Simulation summary

iron diboride [Pnma], -2% biaxial strain in the (010) plane; r2SCAN meta-GGA (remark: without LO-TO splitting); highest phonon wavenumber at q = 0 (without LO–TO splitting) 950 cm^-1
Al3P2As [I-4m2]; DFT (PBE) (remark: without LO-TO splitting); highest phonon wavenumber at q = 0 (without LO–TO splitting) 430 cm^-1
B2 cobalt aluminide; DFT (PBE) (remark: without LO-TO splitting); highest phonon wavenumber at q = 0 (without LO–TO splitting) 327 cm^-1
GaAl5P3As3 [P3m1], -1% biaxial strain in the (0001) plane; DFT (PBEsol) (remark: without LO-TO splitting); highest phonon wavenumber at q = 0 (without LO–TO splitting) 459 cm^-1
CSi9 [R3m]; PET-OMat-S (machine-learned potential) (remark: without LO-TO splitting); highest phonon wavenumber at q = 0 (without LO–TO splitting) 730 cm^-1
MgZnSe2 [R-3m], +2% uniaxial strain along [0001]; r2SCAN meta-GGA (remark: without LO-TO splitting); highest phonon wavenumber at q = 0 (without LO–TO splitting) 270 cm^-1
TiRu2Al [P4/mmm], +3% uniaxial strain along [001], other dimensions held; SevenNet-0 (machine-learned potential) (remark: without LO-TO splitting); highest phonon wavenumber at q = 0 (without LO–TO splitting) 310 cm^-1
ScCu4In3O8 [C2/m]; MACE-MPA-0 (machine-learned potential) (remark: without LO-TO splitting); highest phonon wavenumber at q = 0 (without LO–TO splitting) 624 cm^-1
Ga2GeSiO7 [Cm]; MACE-MPA-0 (machine-learned potential) (remark: without LO-TO splitting); highest phonon wavenumber at q = 0 (without LO–TO splitting) 1000 cm^-1
cadmium(II) sulfide [F-43m], on the lattice of CdSe; DFT (PBE) (remark: without LO-TO splitting); highest phonon wavenumber at q = 0 (without LO–TO splitting) 165 cm^-1 [measured: CdS (F-43m): highest zone-centre phonon 246 cm⁻¹ (film, 4.1 nm, 100 K, in situ resonant Raman)]
rutile-type ZrO2 [P42/mnm]; DFT (PBE) (remark: without LO-TO splitting); highest phonon wavenumber at q = 0 (without LO–TO splitting) 749 cm^-1 [measured: ZrO2 (monoclinic, P21/c): highest zone-centre phonon 753 cm⁻¹ (powder, Raman spectroscopy)]
IrAl2 [P4/mmm], +1.5% uniaxial strain along [110]; RPBE (remark: without LO-TO splitting); highest phonon wavenumber at q = 0 (without LO–TO splitting) 363 cm^-1
ordered Ga0.5Al0.5P0.5Sb0.5 [Cm]; PET-MAD-S 1.6 (machine-learned potential) (remark: without LO-TO splitting); highest phonon wavenumber at q = 0 (without LO–TO splitting) 388 cm^-1
MgZn3O4 [P3m1], +2% biaxial strain in the (0001) plane, other dimensions held; DFT (PBEsol) (remark: without LO-TO splitting); highest phonon wavenumber at q = 0 (without LO–TO splitting) 558 cm^-1
rocksalt lead(II) telluride [Fm-3m], -1.2% uniaxial strain along [001]; GFN1-xTB (tight binding) (remark: without LO-TO splitting); highest phonon wavenumber at q = 0 (without LO–TO splitting) 48 cm^-1 [measured: unstrained PbTe (rocksalt, Fm-3m): highest zone-centre phonon 31.46 cm⁻¹ (296 K, inelastic neutron scattering)]
Ru2CoPdSi8 [R-3m]; SevenNet-0 (machine-learned potential) (remark: without LO-TO splitting); highest phonon wavenumber at q = 0 (without LO–TO splitting) 350 cm^-1